First-principles data

We ran HSE06 on BaO8Te3 (space group C2/c) and found that its total magnetic moment per atom is 0.0 μ_B/atom.
When Ag2SnSeS2 (space group Cmc21) is calculated with r²SCAN+rVV10, the static εr is 12.
We ran r2SCAN on ErZn2 (space group Imma) and found that its minimum over directions of the r2SCAN phonon-limited resistivity ρ at 300 K is 21.82 μΩ-cm.
In the lab, AgGaO2 (Pna21) shows a volume of 13.59 Å³/atom (293 K, diffraction). When beta-AgGaO2 is calculated with r²SCAN+rVV10, the atomic volume is 13 A^3/atom.
We ran r²SCAN+rVV10 on In2S2Se (space group I4_1md) and found that its hydrostatic piezoelectric strain constant is 2.5 pC/N, its lowest principal piezoelectric d coefficient (E ∥ polar axis) is -4.7 pC/N, its max. piezoelectric shear coefficient d_shear is 11.5 pC/N and its k²_max (thickness-shear mode) is 3.4 %.
We ran r2SCAN on Heusler InMgPd2 and found that its volumetric mass density is 8.82 g/cm^3, its decomposition energy ΔEd (compound minus competing phases) is -15 meV per atom, its cohesive energy is 3.78 eV per atom and its density of states at the Fermi level is 0.35 per eV per atom.
We ran r²SCAN+rVV10, from the Fermi surface on HgLi2Tl (space group P4/mmm) and found that its directionally averaged Drude plasma energy is 8.30 eV.
When BaMn2O4 (space group P2_1/m) is calculated with r2SCAN (remark: without scattering by spins), the lattice thermal conductivity κa at 300 K from r2SCAN BTE calculations is 8.94 W/m·K, the lattice thermal conductivity along the b axis at 300 K (BTE, r2SCAN) is 3.13 W/m·K, the lattice thermal conductivity along [001] at 300 K obtained by solving the BTE with r2SCAN force constants is 2.95 W/m·K, the κL (avg., isotopically pure, 300 K, r2SCAN-BTE) is 4.95 W/m·K and the LTC in the direction of easiest heat flow at 300 K from the phonon Boltzmann equation at the r2SCAN level is 8.95 W/m·K.
When protoenstatite (MgO3Si) is calculated with DD-r²SCANH, the DD-r2SCANH minimum direct gap minus fundamental gap is 0.00 eV.
When LaRh2Si2 (space group I4/mmm) is calculated with isotropic Eliashberg theory in r²SCAN, the r2SCAN-based critical temperature within the isotropic Migdal–Eliashberg formalism is 0.6 K.
When Be2GePbSb4 (space group I-4) (temperature: 300, mass of: Pb, mass: 118.7) is calculated with Boltzmann equation in r²SCAN, with Pb's mass set to 118.7, the average frequency-normalised phonon broadening at 300 K from Boltzmann transport in r2SCAN with a modified mass for one element is 0.59 %, the relative coherence contribution to the lattice thermal conductivity at 300 K (BTE, r2SCAN, one element's mass changed) is 0.23 %, the four-phonon contribution to the total scattering rate of heat-carrying phonons at 300 K with one element's mass modified (BTE, r2SCAN) is 8.1 % and the mean free path above which phonons carry half of the heat at 300 K (Boltzmann transport equation, r²SCAN, altered mass for one element) is 396.2 nm.
When Li4O5Ta (space group C2/m) is calculated with r²SCAN+rVV10, the atomic volume is 9 A^3/atom.
We ran r²SCAN, harmonic on CaSn3 (space group Pm-3m) and found that its r2SCAN frequency of the lowest optical mode at Γ (negative values denote imaginary frequencies) is -50 cm^-1, its r2SCAN wavenumber of the highest optical mode at Γ excluding the non-analytical term is 181 cm^-1, its r2SCAN minimum phonon frequency ω_min over cell-doubling modes (< 0 if imaginary) is 40 cm^-1, its largest imaginary phonon frequency (r2SCAN, given as negative, 0 if none) is -50 cm^-1 and its maximum phonon frequency (r2SCAN) is 184 cm^-1.
When Bi2Ge3O9 (space group P6_3/m) is calculated with r2SCAN, the electronic part of the relative permittivity at the r²SCAN level is 3.81.
When Ca2Pd6As3 (space group P-62m) is calculated with r2SCAN, the E_f is -0.8 eV per atom.
When Al2SnTe (space group I-42d) is calculated with r²SCAN+rVV10, the E_f is -0.1 eV per atom.
We ran r²SCAN+rVV10 on CeSnPN (space group R-3m) and found that its volumetric mass density is 5.98 g/cm^3, its decomposition energy ΔEd (compound minus competing phases) is 90 meV per atom and its cohesive energy is 5.10 eV per atom.
We ran HSE06 on pyrochlore Lu2O7Ti2 and found that its E_f is -3.4 eV per atom.
When CoOs3 (space group Pm-3m) is calculated with r2SCAN, the E_f is 0.3 eV per atom.
We ran r2SCAN on hR24-WB3 (space group R-3m) and found that its volumetric mass density is 9.82 g/cm^3, its decomposition energy ΔEd (compound minus competing phases) is -23 meV per atom, its cohesive energy is 6.95 eV per atom and its density of states at the Fermi level is 0.09 per eV per atom.
We ran r2SCAN on BaBiLa (space group I4/mmm) (remark: the magnetic order is undecided) and found that its max. atomic moment is 0.42 μB, its magnetization is 0.08 T, its absolute DOS spin polarization at EF is 48 % and its energy gain of the FM state over the most stable alternative spin configuration is 1 meV per magnetic atom.
When As4Cd2SiSn (space group I-4) is calculated with DD-r²SCANH with spin-orbit coupling, the calculated electronic band gap is 0.9 eV.
We ran r2SCAN on MAX-phase GaNTi2 and found that its atomic volume is 13 A^3/atom.
We ran r2SCAN on Co2Ga3Ti3 (space group P4/mmm) and found that its volumetric mass density is 6.94 g/cm^3, its decomposition energy ΔEd (compound minus competing phases) is 71 meV per atom, its cohesive energy is 4.45 eV per atom and its density of states at the Fermi level is 0.31 per eV per atom.
When Pr3Pt3Sb4 (space group I-43d) is calculated with r2SCAN, the atomic volume is 25 A^3/atom.
When the (0 1 0) surface of GeTe2Y3 (space group Immm) is calculated with r²SCAN+rVV10, the specific surface energy is 0.7 J m-2.
When BeZnSn2As4 (space group I-4) is calculated with BSE on r²SCAN, the X-ray linear dichroism (XLD) at the beryllium K edge is 2.41 Mb and the Bethe-Salpeter exciton binding energy Eb of the first Be 1s absorption peak is -0.3 eV.
We ran r2SCAN on Y4GaN3 (space group P63/mmc) and found that its width of the photon-energy interval showing hyperbolic behaviour is 0.55 eV, its C* value in CIELAB colour space is 7, its perceptual lightness L* is 61, its a* (CIE 1976 L*a*b*) is 7, its CIELAB b* is 3 and its minimum plasma energy over polarizations is 0.90 eV.
As measured, N2SrTi (P4/nmm) has a band gap of 1.63 eV (polycrystal, optical absorption edge). When N2SrTi (space group P4/nmm) is calculated with DD-r²SCANH with spin-orbit coupling, the calculated electronic band gap is 2.1 eV.
We ran r2SCAN on MgZn2-type DyMg2 (remark: 4f moments left out) and found that its total magnetic moment per atom is 0.0 μ_B/atom.
We ran r2SCAN on La3Al11 (space group Immm) and found that its volumetric mass density is 4.03 g/cm^3, its decomposition energy ΔEd (compound minus competing phases) is -2 meV per atom, its cohesive energy is 4.08 eV per atom and its density of states at the Fermi level is 0.25 per eV per atom.
We ran r²SCAN+rVV10 on Ca2O5W (space group P2_1/c) and found that its E_f is -3.0 eV per atom.